DFT results

rev-vdW-DF2 predicts that body-centered cubic SF6 (under 6 GPa pressure) has a calculated band gap Eg of 6.01 eV. DD-RSH-CAM predicts that CaCdPH (No. 186) (under biaxial strain of -2% in the (0001) plane) has a calculated band gap Eg of 1.95 eV. PBEsol+DMFT predicts that CrSCl (Pmmn) has a calculated band gap Eg of 1.15 eV. PBEsol gives ordered Nb3As0.75P0.25 (No. 202) (at the lattice parameters of V12As3P) a calculated band gap Eg of 0.00 eV. HSE06 gives SrPbSn2O6 (strontium lead tin oxide) (No. 121) (under biaxial strain of -1.5% in the (100) plane) a calculated band gap Eg of 3.14 eV. GW (G0W0 from r2SCAN) predicts that Y4AlIn3O12 (yttrium aluminum indium oxide) (No. 2) has a calculated band gap Eg of 4.99 eV. TASK gives Ta4Cr2C3 (tantalum chromium carbide) (No. 156) a calculated band gap Eg of 0.00 eV. TPSS gives Y2CoNi4Si3 (yttrium cobalt nickel silicide) (No. 115) (+2% [100] uniaxial strain) a calculated band gap Eg of 0.00 eV. PBEsol gives α-AgSbS2 (No. 15) (under biaxial strain of +1.2% in the (100) plane) a calculated band gap Eg of 1.11 eV. Measurements on unstrained AgSbS2 (miargyrite, C2/c) find a band gap of 1.7 eV. GW (G0W0 from r2SCAN) predicts that Tl2TaSBr5 (No. 107) has a calculated band gap Eg of 3.34 eV. HSEsol gives K2PdF3I (No. 38) a calculated band gap Eg of 1.64 eV. HSE06 predicts that GaScB2N4 (I-4m2) has a calculated band gap Eg of 1.92 eV. LDA predicts that intermetallic YNiAl3 (No. 62) (-0.75% [010] uniaxial strain) has a calculated band gap Eg of 0.00 eV. TPSSh gives C6H11NSe5 (No. 1) (under 6 GPa pressure) a calculated band gap Eg of 1.77 eV. revTPSS predicts that In5C3N (No. 186) has a calculated band gap Eg of 0.00 eV. HSE06 gives intermetallic Pd8Ga2Bi (No. 12) (at the lattice parameters of Pd8Si2Bi) a calculated band gap Eg of 0.00 eV. PBEsol predicts that intermetallic Nb3Ru4In (No. 166) (under biaxial strain of +0.75% in the (0001) plane) has a calculated band gap Eg of 0.00 eV. MS2 predicts that SrZrSbPO8 (No. 8) has a calculated band gap Eg of 3.47 eV. PBEsol predicts that BeHg2SSe2 (No. 44) has a calculated band gap Eg of 0.00 eV. HSE06 predicts that intermetallic La4CoBi2 (No. 11) has a calculated band gap Eg of 0.00 eV. GLLB-SC predicts that C18H12N2O2 (C2) (at 4 GPa) has a calculated band gap Eg of 3.81 eV. r2SCAN gives Ca2Pt6Si (calcium platinum silicide) (No. 12) a calculated band gap Eg of 0.00 eV. DD-r2SCANH predicts that Sn2H2Cl4 (No. 14) has a calculated band gap Eg of 5.70 eV. HSE06+D3(BJ) gives NbPt3Se6Te2 (No. 156) a calculated band gap Eg of 0.00 eV. LDA gives Pb5SnS5Te (No. 156) (under biaxial strain of -0.5% in the (0001) plane) a calculated band gap Eg of 0.00 eV. LDA predicts that C30H32N2O2 (No. 2) (under 4 GPa pressure) has a calculated band gap Eg of 0.59 eV. DD-PBE0 gives C18H10Cl2O2S2 (No. 2) a calculated band gap Eg of 2.93 eV. As measured, it has an optical gap of 2.08 eV (295 K, optical spectroscopy). SCAN+rVV10 gives C9H7P3 (P-1) (+1% biaxial strain in the (001) plane) a calculated band gap Eg of 1.44 eV. HSE06 gives Al2Se3 (aluminum selenide) (No. 33) a calculated band gap Eg of 1.87 eV. Experimentally, Al2Se3 (defect wurtzite, P63mc) has a band gap of 3.1 eV (300 K). GW (G0W0 from PBE) gives KPbBr3 (potassium lead bromide) (No. 167) a calculated band gap Eg of 3.59 eV. r2SCAN predicts that Ca2CdZnSe4 (Amm2) has a calculated band gap Eg of 1.97 eV. HSE06 predicts that MgSbS2I (No. 12) has a calculated band gap Eg of 1.99 eV.